{"compound": "wurtzite ZnTe", "space_group": "P63mc, No. 186", "system": "(11-20) surface, 6.4 Å thick", "experiment": "ZnTe (F-43m): surface energy = 0.56 J/m² ((110) face, fracture energy, fracture experiments)", "method": "DFT (PBE)", "remark": "doubtful: it includes the strain energy of another functional's geometry", "surface energy [J/m^2]": 0.21}
{"compound": "Zr2CS MAX phase", "space_group": "P63/mmc", "experiment": "volume = 15.12 Å³/atom (diffraction)", "method": "DFT (PBEsol)", "mean atomic volume [Å³/atom]": 15.0}
{"compound": "Pb2SeSO6", "space_group": "Pm", "method": "DFT-LDA", "ΔEf [eV/atom]": -1.45}
{"compound": "GaAlN2", "system": "thin (100)-oriented layer, ~10 Å thick ({11-20} of the parent hexagonal lattice)", "method": "DFT (PBE)", "unit-cell parameter a [Å]": 5.136, "lattice constant b [Å]": 5.495, "mean nearest-neighbor separation [Å]": 1.871, "distance between the outermost atomic planes [Å]": 8.040}
{"compound": "NaAg2In3S6", "space_group": "C2/m", "method": "DFT (PBEsol)", "computed energy band gap [eV]": 0.30}
{"compound": "CSi3", "space_group": "P3m1, No. 156", "system": "(11-20) surface, 5.0 Å thick", "method": "DFT (PBEsol)", "surface energy [J/m^2]": 1.05}
{"compound": "Rb3Bi", "space_group": "P63/mmc", "method": "DFT (PBE)", "DOS near EF (about ±0.4 eV) [states/eV per atom]": 0.143}
{"compound": "HfSiO4", "space_group": "F-43m, No. 216", "system": "(110) surface, 5.8 Å thick", "method": "DFT (PBE)", "electron affinity χ [eV]": 3.12}
{"compound": "TiZrGe2Si2", "space_group": "F222, No. 22", "method": "PET-OMAD-S (machine-learned potential)", "mean atomic volume [Å³/atom]": 15.9}
{"compound": "Co2AsI", "space_group": "P-6m2, No. 187", "method": "DFT (PBEsol)", "ΔEf [eV/atom]": 0.09}
{"compound": "TiNbCN", "space_group": "P-6m2, No. 187", "system": "substitutional Mn impurity at the Ti site (Mn(Ti)) (next to 5 N), Mn doping level: 16.7%", "method": "hybrid DFT (HSE06)", "remark": "doubtful", "net μ_spin per cell [μB]": 4.529}
{"compound": "NiCo2S4", "space_group": "I41/amd, No. 141", "system": "substitutional Cr impurity at the Ni site (Cr(Ni)), 1 of 4 replaced", "method": "SevenNet-l3i5 (machine-learned potential)", "ΔE_sub [eV]": 0.40}